Computed values

Q: What does HSE06@PBE give for the (11-20) surface of LiGaAsI [R3m] (8.3 Å film)?
A: The electron affinity (EA) is 3.5 eV.

Task: estimate the DFT-PBE result for a free-standing 2D crystal of WSTe [P-3m1] (5 layers) (remark: doubtful).
Answer: electron affinity (EA) 4.7 eV

Q: What does PBE0@PBE give for the (100) surface of GeSi5 [Imm2] (5.8 Å film, hydrogen-capped)?
A: The electron affinity (EA) is 2.7 eV.

Task: estimate the DFT (LDA) result for the (11-20) surface of Ga2PAs [R3m] (9.7 Å film).
Answer: electron affinity (EA) 4.6 eV

Q: What does DFT-r2SCAN give for the (110) surface of LiAlH4 [P-43m] (14.2 Å film)?
A: The electron affinity (EA) is 3.1 eV.

Q: What does PBEsol+D3 give for ordered Cd$_{0.5}$Hg$_{0.5}$S$_{0.5}$Se$_{0.5}$(11-20) [R3m] (8.6 Å film)?
A: The electron affinity (EA) is 4.7 eV.

Task: estimate the DFT-PBEsol result for a film with its surfaces parallel to the (10-10) planes of lithium chloride (LiCl) (about 14 Å thick, with F for the outermost Cl).
Answer: electron affinity (EA) 1.3 eV

Q: What does DFT-PBEsol give for a free-standing 2D crystal of tin(II) oxide (SnO)?
A: The electron affinity (EA) is 2.5 eV.

Q: What does rev-vdW-DF2 give for a sheet of WMoTe4 [Pmma] (2 layers)?
A: The electron affinity (EA) is 3.9 eV.

Task: estimate the revPBE result for a (001) film of PbSe (about 9 Å thick, with Ba for the outermost Pb).
Answer: electron affinity (EA) 2.2 eV

Task: estimate the AM05 result for the (11-20) face of aluminum(III) oxide (Al$_{2}$O$_{3}$) [R3m] (7.5 Å film).
Answer: electron affinity (EA) 3.5 eV
Experimentally, Al2O3 (phase not stated) has an electron affinity of 1.92 eV.

Q: What does PBE+D3(BJ) give for zinc-blende aluminium nitride(110) (18.5 Å film)?
A: The electron affinity (EA) is 2.7 eV.
In the lab, AlN (phase not stated) shows an electron affinity of 1.9 eV (clean surface, approximate).

Task: estimate the DFT (LDA) result for CsRbSiBrI$_{5}$(010) [Imm2] (4.0 Å film).
Answer: electron affinity (EA) 4.8 eV

Task: estimate the DFT-PBE result for a neutral boron vacancy (V$_\text{B}$) in a sheet of boron nitride (BN) (32-atom cell).
Answer: electron affinity (EA) 5.8 eV

Q: What does DFT-PBE give for wurtzite indium monophosphide(11-20) (8.4 Å film)?
A: The electron affinity (EA) is 4.0 eV.
Measurements on InP (F-43m) find an electron affinity of 4.4 eV (300 K).

Task: estimate the DFT-PBE result for ordered Ge$_{0.125}$Si$_{0.875}$(010) [Cmm2] (9.5 Å film, hydrogen-capped).
Answer: electron affinity (EA) 3.8 eV

Q: What does DFT-PBE give for the (110) surface of zinc-blende ZnSe [F-43m] (10.0 Å film)?
A: The electron affinity (EA) is 3.7 eV.
Experimentally, it has an electron affinity of 4.12 eV ((110) face, photoemission ionisation energy minus band gap).

Task: estimate the PBE+D4 result for a free-standing 2D crystal of AlBN$_{2}$.
Answer: electron affinity (EA) 2.0 eV

Q: What does PW91 give for the (110) surface of YScN2 [P4/mmm] (9.4 Å film)?
A: The electron affinity (EA) is 3.1 eV.

Task: estimate the r2SCAN+rVV10 result for a free-standing 2D crystal of ordered HfTe$_{0.5}$Se$_{1.5}$ [P-3m1] (2 layers).
Answer: electron affinity (EA) 5.1 eV

Task: estimate the r2SCAN+D3(BJ) result for the (010) face of Ag$_{3}$SnP$_{7}$ (silver tin phosphide) [P2$_{1}$/m] (16.5 Å film).
Answer: electron affinity (EA) 4.9 eV

Task: estimate the MS2 result for zinc-blende mercury(II) telluride(110) (9.2 Å film).
Answer: electron affinity (EA) 4.2 eV
In the lab, HgTe (F-43m) shows an electron affinity of 5.5 eV.

Q: What does r2SCAN+rVV10 give for a free-standing 2D crystal of GST-124 (GeSb$_{2}$Te$_{4}$) [R3m] (1 layer) (remark: doubtful)?
A: The electron affinity (EA) is 4.7 eV.

Task: estimate the revPBE result for ordered Hf$_{0.5}$Ti$_{0.5}$O$_{2}$(001) [P2/c] (7.7 Å film).
Answer: electron affinity (EA) 3.7 eV

Task: estimate the DFT-PBE result for α-germanium(110) (10.1 Å film, hydrogen-capped).
Answer: electron affinity (EA) 3.9 eV

Q: What does DFT-r2SCAN give for the (010) face of lautite (CuAsS) (5.7 Å film)?
A: The electron affinity (EA) is 4.0 eV.

Q: What does DFT-HSE06 give for a free-standing 2D crystal of 3R-MoSSe (1 layer) (remark: doubtful)?
A: The electron affinity (EA) is 4.2 eV.

Task: estimate the DFT-PBEsol result for titanium(IV) oxide-II(001) (7.3 Å film).
Answer: electron affinity (EA) 4.5 eV
In experiments on TiO2 (rutile, P42/mnm), the electron affinity is 4 eV.

Q: What does PBEsol+D3(BJ) give for a film with its surfaces parallel to the (110) planes of cadmium(II) telluride (CdTe) (about 9 Å thick)?
A: The electron affinity (EA) is 3.5 eV.

Task: estimate the vdW-DF-C09 result for ordered Sn$_{0.4}$Ge$_{0.6}$(100) [C2/m] (12.5 Å film, hydrogen-capped).
Answer: electron affinity (EA) 4.3 eV

Q: What does HSE06@PBE give for the (100) orthorhombic LiAlBr4 surface [Cmmm, orthorhombic] (16.8 Å film)?
A: The electron affinity (EA) is 5.0 eV.

Q: What does DFT-PBEsol give for ordered In$_{0.5}$Al$_{0.5}$N(11-20) [P3m1] (6.6 Å film)?
A: The electron affinity (EA) is 4.3 eV.